{"compound": "BaMg4Si3", "space_group": "P4/mmm", "experimental value": "volume 22.90 Å³/atom (293 K, diffraction)", "method": "r²SCAN", "mean atomic volume [Å³ per atom]": 22.8}